How well do first-principles methods describe CaNiIn4 (Cmcm)?

Volume: calculated: PBEsol 21.83 Å³/atom; r²SCAN+rVV10 21.99 Å³/atom; PBE 23.09 Å³/atom; PET-OMat-S (machine-learned potential) 23.07 Å³/atom; r²SCAN 22.37 Å³/atom | measured: 22.13 Å³/atom (diffraction)